Simulation summary

When CrVS4 (Cmmm) is calculated with PBE, the near-Fermi-level density of states (DOS, window half-width ≈ 0.2 eV) is 0.598 states/eV per atom, the degree of spin polarisation around EF is 67.65 % and the maximum local spin moment is 2.327 μ_B.
When indium gold oxide (InAuO) (P4/mmm) is calculated with WC (remark: doubtful: it relaxed to a cell whose proportions differ from the given one's by over 8%), the near-Fermi-level density of states (DOS, window half-width ≈ 0.2 eV) is 0.362 states/eV per atom and the average band velocity magnitude at EF is 6.074 10⁵ m/s.
We ran PBE on iron nickel sulfide (FeNiS4) (P2/m) (ε = +1% along [100], all other strain components zero) and found that its near-Fermi-level density of states (DOS, window half-width ≈ 0.2 eV) is 0.553 states/eV per atom.
When Hf2CSi (R-3m) is calculated with r²SCAN+rVV10, the near-Fermi-level density of states (DOS, window half-width ≈ 0.2 eV) is 0.343 states/eV per atom and the average band velocity magnitude at EF is 6.209 10⁵ m/s.
When RuWCN (Pmm2) is calculated with PBE, the near-Fermi-level density of states (DOS, window half-width ≈ 0.2 eV) is 0.749 states/eV per atom and the average band velocity magnitude at EF is 3.081 10⁵ m/s.
When InGaAsSb (P3m1) (ε_biax = -3.6% in the (0001) plane) is calculated with LDA, the near-Fermi-level density of states (DOS, window half-width ≈ 0.2 eV) is 0.185 states/eV per atom and the average band velocity magnitude at EF is 3.713 10⁵ m/s.
When ScN (Fm-3m) is calculated with PBE, the near-Fermi-level density of states (DOS, window half-width ≈ 0.2 eV) is 0.021 states/eV per atom, the Voigt–Reuss–Hill shear modulus is 154.8 GPa, the modulus of elasticity (Hill average) is 368.9 GPa, the elastic constant C11 is 383.2 GPa, the elastic constant C12 is 107.4 GPa and the elastic constant C44 is 167.2 GPa.
When the Ru-Ni compound RuNi (P4/mmm) is calculated with PW91, the near-Fermi-level density of states (DOS, window half-width ≈ 0.2 eV) is 1.390 states/eV per atom and the average band velocity magnitude at EF is 3.726 10⁵ m/s.
We ran PBE on Ga (Cmce) (+1% biaxial strain in the (100) plane, other dimensions held) and found that its near-Fermi-level density of states (DOS, window half-width ≈ 0.2 eV) is 0.228 states/eV per atom and its average band velocity magnitude at EF is 7.442 10⁵ m/s.
We ran r2SCAN on titanium cobalt nickel silicide (TiCoNiSi6) (P3m1) (uniaxial strain ∥ [1-100]: -2%) (remark: doubtful: the average over energy may be far from the value at the Fermi level itself, and can even change the other way) and found that its near-Fermi-level density of states (DOS, window half-width ≈ 0.2 eV) is 0.219 states/eV per atom.
We ran SCAN on tantalum molybdenum nitride (TaMoN2) (Imm2) and found that its near-Fermi-level density of states (DOS, window half-width ≈ 0.2 eV) is 0.334 states/eV per atom and its average band velocity magnitude at EF is 5.128 10⁵ m/s.
When indium phosphide (InP) (P4/mmm) is calculated with SCAN (remark: doubtful), the near-Fermi-level density of states (DOS, window half-width ≈ 0.2 eV) is 0.476 states/eV per atom and the average band velocity magnitude at EF is 10.80 10⁵ m/s.
We ran WC on TaWCN (Pmm2) (+3% uniaxial strain along [001]) and found that its near-Fermi-level density of states (DOS, window half-width ≈ 0.2 eV) is 0.099 states/eV per atom.
We ran PBE on iridium ruthenium platinum silicide (Ir3Ru2PtSi3) (Amm2) and found that its near-Fermi-level density of states (DOS, window half-width ≈ 0.2 eV) is 0.769 states/eV per atom.
We ran r2SCAN on tetragonal perovskite CsAgF3 and found that its near-Fermi-level density of states (DOS, window half-width ≈ 0.2 eV) is 0.213 states/eV per atom.
We ran PBE+SOC on B2 RuAl (Pm-3m) and found that its near-Fermi-level density of states (DOS, window half-width ≈ 0.2 eV) is 0.765 states/eV per atom and its average band velocity magnitude at EF is 5.604 10⁵ m/s.
We ran PBE on cadmium manganese telluride (CdMn3Te4) (P-3m1) (uniaxial strain ∥ [11-20]: +2%) (remark: not the ground state) and found that its near-Fermi-level density of states (DOS, window half-width ≈ 0.2 eV) is 0.563 states/eV per atom, its degree of spin polarisation around EF is 19.01 %, its maximum local spin moment is 3.989 μ_B, its strain energy per atom is 1.159 meV atom⁻¹ and its axial stress under uniaxial loading (tensile positive) is 0.814 GPa.
We ran PBE on the Co-Rh-Ir-Cu compound CoRhIr2Cu2 (Pmm2) and found that its near-Fermi-level density of states (DOS, window half-width ≈ 0.2 eV) is 1.198 states/eV per atom, its degree of spin polarisation around EF is 0.63 % and its maximum local spin moment is 1.573 μ_B.
When ZrSi4C3Ge2 (P3m1) is calculated with vdW-DF-cx, the near-Fermi-level density of states (DOS, window half-width ≈ 0.2 eV) is 0.280 states/eV per atom.
We ran rSCAN on the Nb-Sn compound Nb3Sn (Pm-3n) (in the unit cell of Nb3Ge) and found that its near-Fermi-level density of states (DOS, window half-width ≈ 0.2 eV) is 1.273 states/eV per atom.
We ran LDA+U on T′-La2PdO4 (at 2 GPa) (remark: doubtful) and found that its near-Fermi-level density of states (DOS, window half-width ≈ 0.2 eV) is 0.375 states/eV per atom.
When indium manganese oxide (InMnO3) (P6_3/mmc) (ε_biax = -0.8% in the (0001) plane) is calculated with TPSS (remark: not the ground state), the near-Fermi-level density of states (DOS, window half-width ≈ 0.2 eV) is 0.169 states/eV per atom, the degree of spin polarisation around EF is 6.00 % and the maximum local spin moment is 3.466 μ_B. When InMnO3 (P63cm) is measured, the ordered moment is 3.25 μB (for Mn, at 1.5 K, by neutron diffraction, on a powder).
When the Au-Cu-Sn compound AuCuSn2 (P-3m1) is calculated with PBEsol, the near-Fermi-level density of states (DOS, window half-width ≈ 0.2 eV) is 0.320 states/eV per atom and the average band velocity magnitude at EF is 11.59 10⁵ m/s.
We ran rSCAN on the Ni-Cu compound NiCu (Pmmn) and found that its near-Fermi-level density of states (DOS, window half-width ≈ 0.2 eV) is 0.900 states/eV per atom, its average band velocity magnitude at EF is 2.615 10⁵ m/s, its degree of spin polarisation around EF is -59.67 % and its maximum local spin moment is 0.432 μ_B.
We ran LAK on CuAl2-type AgIn2 (ε_biax = +0.8% in the (001) plane) (remark: doubtful: the k-mesh, or the interpolation on it, may be too coarse) and found that its near-Fermi-level density of states (DOS, window half-width ≈ 0.2 eV) is 0.383 states/eV per atom.
When Al2PSb (P4/mmm) is calculated with PBE, the near-Fermi-level density of states (DOS, window half-width ≈ 0.2 eV) is 0.497 states/eV per atom.
When tantalum tungsten carbide (Ta2WC3) (P-3m1) is calculated with PBE, the near-Fermi-level density of states (DOS, window half-width ≈ 0.2 eV) is 0.376 states/eV per atom.
When SnSi7 (Cm) (on the lattice of Si7Ge) is calculated with PBEsol (remark: doubtful), the near-Fermi-level density of states (DOS, window half-width ≈ 0.2 eV) is 0.044 states/eV per atom.
When CsCl-type LiPb is calculated with PBE+D3, the near-Fermi-level density of states (DOS, window half-width ≈ 0.2 eV) is 0.340 states/eV per atom, the average band velocity magnitude at EF is 14.17 10⁵ m/s, the Voigt–Reuss–Hill shear modulus is 15.18 GPa, the modulus of elasticity (Hill average) is 40.04 GPa, the elastic constant C11 is 53.69 GPa and the elastic constant C12 is 28.45 GPa.
We ran PBEsol on iron nitride (Fe4N) (Pm-3m) (ferromagnetic) and found that its near-Fermi-level density of states (DOS, window half-width ≈ 0.2 eV) is 1.210 states/eV per atom, its degree of spin polarisation around EF is -36.52 % and its maximum local spin moment is 2.939 μ_B. Experimentally, Fe4N (E2_1 cubic, Pm-3m) has an ordered moment of 2.01 μB (for Fe, 3c site).
When tungsten nitride (W2N) (P-31m) (+2% (0001) biaxial strain, out-of-plane dimension fixed) is calculated with PBE (remark: doubtful), the near-Fermi-level density of states (DOS, window half-width ≈ 0.2 eV) is 0.499 states/eV per atom.
When thulium antimonide (TmSb) (Fm-3m) is calculated with PBEsol, the near-Fermi-level density of states (DOS, window half-width ≈ 0.2 eV) is 4.741 states/eV per atom, the average band velocity magnitude at EF is 0.844 10⁵ m/s, the degree of spin polarisation around EF is -88.19 % and the maximum local spin moment is 1.442 μ_B.